Calculations on Zn₂AsBr (R3m, rhombohedral) with PET-OMat-S (machine-learned potential) (remark: doubtful: it relaxed to a cell whose proportions differ from the given one's by over 8%; without LO-TO splitting) yield a top optical phonon of 258 cm⁻¹. Calculations on hcp cobalt (+2.4% equibiaxial strain in (0001)) with EAM (force field) (remark: without LO-TO splitting) yield a top optical phonon of 363 cm⁻¹. With GFN1-xTB (tight binding), we obtain for SiGe (R3̄m, rhombohedral) (remark: without LO-TO splitting) a top optical phonon of 390 cm⁻¹. Experiment gives Si0.5Ge0.5 (diamond-type random alloy, Fd-3m) a highest zone-centre phonon of 490 cm⁻¹ (film, 300 K, Raman scattering). With PET-OMAD-S (machine-learned potential), we obtain for wurtzite indium(III) nitride (+1.5% equibiaxial strain in (0001)) (remark: without LO-TO splitting) a top optical phonon of 537 cm⁻¹. In the lab, InN (F-43m) shows a highest zone-centre phonon of 457 cm⁻¹ (film, Raman scattering). With PBE, we obtain for ScAlN₂ (P3m1, trigonal) (remark: without LO-TO splitting) a top optical phonon of 657 cm⁻¹. With PBEsol, we obtain for Al4SnO8 (C2/m) (remark: without LO-TO splitting) a top optical phonon of 843 cm⁻¹. Calculations on hexagonal mercury oxide with r2SCAN+D3(BJ)-ATM (remark: without LO-TO splitting) yield a top optical phonon of 594 cm⁻¹. Calculations on Al2SbAs (R3m) (-1.6% biaxial strain in the (0001) plane) with PBE (remark: without LO-TO splitting) yield a top optical phonon of 352 cm⁻¹. Calculations on Cd₄Zn₄S₇Se (P3m1, trigonal) with Stillinger-Weber (force field) (remark: without LO-TO splitting) yield a top optical phonon of 448 cm⁻¹. With PET-MAD-S 1.6 (machine-learned potential), we obtain for NbMo₄ (Fmmm, orthorhombic) (remark: without LO-TO splitting) a top optical phonon of 213 cm⁻¹. With GFN1-xTB (tight binding), we obtain for SnSi11 (Cm) (remark: without LO-TO splitting) a top optical phonon of 494 cm⁻¹. With MACE-MPA-0 (machine-learned potential), we obtain for perovskite potassium bismuthate (remark: without LO-TO splitting) a top optical phonon of 491 cm⁻¹.